compound & symmetry & method & atomic volume [Å^3/atom] & expt. \\
\hline
LiCa$_{3}$OsO$_{6}$ & R$\bar{3}$c & HSE & 12.1 & volume = 12.17 Å³/atom (290 K, diffraction) \\
Bi$_{2}$CuCoO$_{6}$ & Cm & r2SCAN+U+rVV10 & 13.6 & - \\
Zn3InSi & P-1 & r²SCAN & 18.8 & - \\
ZrVTe$_{4}$ & P2$_{1}$/m & r2SCAN+rVV10 & 28.3 & - \\
AgZn$_{3}$ScSe$_{5}$ & P3m1 & r2SCAN+rVV10 & 22.2 & - \\
Ni$_{3}$NbO$_{6}$ & P2$_{1}$/c & r2SCAN+U & 10.6 & - \\
CsK$_{2}$LiGe$_{3}$Si & Pnma & r²SCAN & 31.2 & - \\
AuSbO$_{2}$ & P$\bar{1}$ & r2SCAN+rVV10 & 14.5 & - \\
ZnSn$_{2}$SiO$_{5}$ & P1 & r2SCAN+rVV10 & 15.0 & - \\
LuGaO & P2$_{1}$/c & r²SCAN & 16.0 & - \\
Ti4ZnN2 & Cmcm & r²SCAN & 12.3 & - \\
ZrTi$_{2}$C & R$\bar{3}$m & r²SCAN & 15.7 & - \\